Computed values

crystal, space group, case, functional, remark, result, experimental value
PbGeO2, Pc, "sheet, 2 layers", rev-vdW-DF2, -, average nearest-neighbour interatomic distance 2.003 Å; geometric thickness (center to center of the outermost atoms) 8.414 Å; average layer-to-layer distance 5.657 Å, -
Fe7Ni, "Cmmm, orthorhombic", "neutral Fe vacancy (VFe) (site 4 of 4), 32-atom cell", DFT (PBEsol), -, DOS within ~0.4 eV of EF 1.055 states/eV per atom; degree of spin polarisation around EF -10.19 %; total magnetic moment per cell 67.23 μB; max. atomic spin moment ms 2.502 μB, -
ordered Mg0.5Zn0.5O, "P3m1, trigonal", "(11-20) facet, 6.5 Å film", DFT (PBE), -, electron affinity χ 3.13 eV, -
WRuO4, "Cmmm, orthorhombic", -, DFT (PBE), -, lowest zone-center optical phonon frequency (negative if imaginary) 131.3 1/cm, -
Ag, -, "(001) film, about 10 Å thick, with Fe for the outermost Ag", DFT (PBEsol), -, DOS within ~0.2 eV of EF 1.134 states/eV per atom; degree of spin polarisation around EF -74.38 %; max. atomic spin moment ms 3.036 μB, -
ordered Ge1.5Si1.5N4, "R-3m, rhombohedral", -, PET-OMAD-S (machine-learned potential), -, G_VRH 210.9 GPa; modulus of elasticity (Hill average) 501.1 GPa; elastic stiffness constant C11 588.4 GPa; elastic stiffness constant C12 143.0 GPa; elastic stiffness constant C13 80.21 GPa; elastic stiffness constant C33 626.0 GPa, -
GaBSb2, R3m, "(11-20) surface, 8.1 Å film", DFT (PBE), -, IP 4.62 eV, -
ordered Ta1.5Nb0.5WC3, "P-62m, hexagonal", -, DFT (PBEsol), -, DOS within ~0.4 eV of EF 0.601 states/eV per atom; enthalpy of mixing ΔH_mix from the P-6m2 end members TaNbC2 and TaWC2 11.62 meV per atom, -
SnSi2Ge, P3m1, -, PET-OMat-S (machine-learned potential), -, highest zone-center phonon frequency of the computed cell 368.2 1/cm; enthalpy of mixing ΔH_mix from the P3m1 end members SnSi3 and SnGe3 17.07 meV per atom, -
Pt2PdNiSi4, "Pm, monoclinic", "Fe replacing Ni (FeNi), 1 in 4", MACE-MPA-0 (machine-learned potential), -, substitution energy E_sub 0.12 eV, -
ordered Ga0.5In0.5Sb, "P3m1, trigonal", -, r²SCAN+D3(BJ), doubtful: it includes the strain energy of another functional's geometry, formation energy per atom -0.17 eV atom⁻¹, -
In2SbCl, "P-6m2, hexagonal", "freestanding sheet, 3 layers", DFT-LDA, doubtful, electron work function 3.60 eV, -
PtAu, P4/mmm, "(110) surface, 8.0 Å film", DFT (PBE), -, electron work function 5.50 eV, -
ordered Ge0.9Si0.1, "Cm, monoclinic", "neutral Ge vacancy (VGe) (site 1 of 9), 30-atom cell, Si-rich", r2SCAN meta-GGA, doubtful, E_f 2.55 eV, -
BaNiS2, "P4/nmm, tetragonal", -, SevenNet-l3i5 (machine-learned potential), -, V/N 21.9 A^3/atom, volume 21.82 Å³/atom (diffraction)
Pt4S3Se5, P3m1, -, r²SCAN+D3(BJ), -, a-axis lattice constant 3.659 Å; length of lattice vector c 20.80 Å, -
ordered In0.25Ga0.5Al0.25Sb, "Cm, monoclinic", -, DFT-LDA, doubtful: it includes the strain energy of another functional's geometry, enthalpy of mixing ΔH_mix from the Cm end members Ga3AlSb4 and In3AlSb4 6.714 meV per atom, -
arsenopyrite-type cobalt diantimonide, -, "(001) facet, 8.6 Å film", r2SCAN meta-GGA, -, electron work function 4.57 eV, -
ordered AlAs0.75P0.25, "P-43m, cubic", "neutral H interstitial defect (H_{i}), 32-atom cell, from the pure elements", MACE-MPA-0 (machine-learned potential), -, E_f 1.07 eV, -
CsPbBrCl2 perovskite, "P4/mmm, tetragonal", -, PET-OMAD-S (machine-learned potential), -, K0 22 GPa, -
ordered In0.75Ga0.25N, "P-43m, cubic", -, PET-MAD-S 1.6 (machine-learned potential), -, formation energy per atom -0.22 eV atom⁻¹, -
Fe6AlAsN2, "I-42m, tetragonal", -, PET-OMat-S (machine-learned potential), -, G_VRH 69.53 GPa; modulus of elasticity (Hill average) 177.4 GPa; elastic stiffness constant C11 236.6 GPa; elastic stiffness constant C12 77.33 GPa; elastic stiffness constant C13 77.88 GPa; elastic stiffness constant C33 247.9 GPa, -
tetrataenite (NiFe), -, "(101) facet, 12.3 Å film", WC, -, magnetic moment 1.67 μ_B/atom, -
In4AlN2Sb3, "R3m, rhombohedral", -, PET-MAD-S 1.6 (machine-learned potential), -, V/N 25.2 A^3/atom, -